monoclinic Pd7Ir2Ta3 (space group C2/m, #12) by r²SCAN => ρ 15.30 g cm⁻³, decomposition energy (negative if stable) 67 meV/atom, crystal binding energy relative to isolated atoms 6.04 eV/atom, total density of states (TDOS) at E_F 0.55 per eV per atom
rhombohedral NbRbO3 (space group R3m, #160) by r²SCAN => atomic volume 14 Å³ per atom [experimental value: NbRbO3 (P-1): volume = 17.24 Å³/atom (diffraction)]
IrBe (space group Pm-3m), (110) surface by r²SCAN => electron work function 5.2 eV
Cu-[Ga]-OFF zeolite with 3 Ge by the DFT code (rVV10) => N2 binding strength 67.5 kJ/mol, CO2 binding strength 41.2 kJ/mol, ρ 1.88 g cm⁻³, PLD 5.5 Å